Calculated properties

crystal & space group & case & theory & result & expt. \\
\hline
BP & Fm-3m & - & GGA-PBEsol & E$_{f}$ 0.5 eV per atom & BP (F-43m): formation enthalpy -115 kJ/mol, or -0.598 eV per atom (give or take 0.024, from β-rhombohedral boron and white phosphorus, at 298 K, by fluorine combustion calorimetry) \\
SnSi$_{7}$C$_{8}$ & R3m, no. 160 & +2.25% shear, axes [11-20] and [1-100] & GGA-PBEsol & mean NN distance 1.892 Å; shortest Si–neighbor distance in the first coordination shell 1.842 Å; maximum first-shell bond length around silicon 1.928 Å & - \\
Ga$_{2}$AsBi & P-4m2, no. 115 & under 1 GPa pressure & optB86b-vdW & density of states within about 0.2 eV of the Fermi energy 0.421 states/eV per atom; mean carrier speed at the Fermi energy 9.911 10⁵ m/s & - \\
ScBiO$_{3}$ & Pm-3m, no. 221 & - & GGA-PBEsol & mass density 7.673 g/cm³; mean NN distance 2.181 Å; lattice parameter along the a axis 4.028 Å; average distance from the Bi site to its 12 nearest neighbors 2.848 Å & - \\